Computed values

Crystal & Symmetry & Case & Functional & Cell volume per atom [A^3/atom] & observed \\
\hline
GeS & Imma & P = 1.5 GPa & r2SCAN+D3(BJ) & 24.5 & GeS (Pnma) at ambient pressure: volume 20.48 Å³/atom (diffraction) \\
ordered Mg$_{0.25}$Cd$_{0.75}$O & Cmmm & Cmmm site ordering & r²SCAN & 12.2 & - \\
Al$_7$Cu$_6$Pt & P2/m & - & r²SCAN & 13.2 & - \\
FeSi & P2$_1$/c & -0.8% [100] uniaxial strain & vdW-DF2 & 11.8 & - \\
ZnSn$_3$S$_4$ & R-3m & - & HSE06 & 22.4 & - \\
Sc3Ag3VTe8 & R-3m & - & PET-OMat-S (machine-learned potential) & 28.0 & - \\
Na$_2$CsAs & Fm-3m & - & LDA & 26.8 & - \\
TiNBr & R-3m & - & LDA & 15.4 & TiNBr (Pmmn): volume 18.26 Å³/atom (diffraction) \\
Hf$_3$WSc$_3$N$_8$ & R-3m & - & PBEsol & 11.6 & - \\
Bi2Se & P-3m1 & - & PET-OMat-S+D3(BJ) (machine-learned potential) & 31.1 & - \\
Cr$_5$Mn$_3$ & Im-3m & - & r²SCAN & 11.1 & - \\
Al$_4$Au$_3$La$_2$Ge & P-4m2 & -2% [100] uniaxial strain & r2SCAN+SOC & 20.4 & - \\